Simulation summary

LiBr [I4/mmm], tellurium incorporated on the bromine sublattice, +2% (001) epitaxial strain, dopant fraction 1/16; PBEsol (remark: doubtful: it includes the strain energy of another functional's geometry); substitutional energy 3.4 eV
TaMoCo₆ [P4/mmm], scandium incorporated on the tantalum sublattice, on 1 of 4 sublattice sites; PBEsol; lattice parameter a 5.047 Å; unit-cell parameter c 3.559 Å; average distance from the impurity site to the 12 nearest atoms 2.566 Å; atomic volume change ΔΩ/Ω0 0.234 %
In₄Al₂As₃N₃ [Cm]; PET-MAD-S 1.6 (machine-learned potential); mean atomic volume 19 Å³ per atom
SnZnSSe [R3m], nanosheet, 2-layer; HSE06@PBE (remark: doubtful); EA 3.8 eV
ZnInAlO₄ [R3m], (11-20) slab, 6.6 Å thick layer; HSE03; EA 4.1 eV
ordered Hf₀.₅Zr₀.₅WN₂O₂ [P1]; LAK; CBM effective mass 0.94 m_e
AuBeSb [Cmc2₁], neutral gold on the antimony site, 24-atom supercell; PBEsol; DOS within ~0.4 eV of EF 0.210 states/eV per atom
GaAl2PAs2 [P3m1]; SCAN (remark: doubtful: it includes the strain energy of another functional's geometry); enthalpy of formation -0.6 eV/atom
Si₃N₄, (0001) thin film, around 7 angstroms thick, outermost nitrogen swapped out for phosphorus; PBE; EA 4.3 eV
TaPbSe₂ [P-6m2]; LDA; mean atomic volume 23 Å³ per atom [lab value: volume = 23.96 Å³/atom (diffraction)]
TiGeSi [F222]; PBE; enthalpy of formation -0.5 eV/atom
In₄AlGaAs₆ [C222]; LDA (remark: doubtful: it includes the strain energy of another functional's geometry); formation energy referenced to the I-4m2 phases of In₂GaAs₃ and In₂AlAs₃ 1.366 meV per atom
LaLuTa2O8 [C2], neutral Ta interstitial, 24-atom cell; PBEsol; displacement d_max of the most displaced host atom 0.335 Å
K₂Sb₂ZrS₆ [P-3], neutral interstitial antimony, 33-atom supercell; PBE; calculated widest band gap in the vicinity of the Fermi level 0.444 eV; calculated electronic gap between occupied and empty levels 0.000 eV
Al₂B₂P₃N [P-6m2]; rVV10; reciprocal of the direction-averaged inverse hole effective mass 0.972 m_e
Nb₂VSi₆ [C222], (001) slab, 13.0 Å thick layer; PBEsol; workfunction 3.9 eV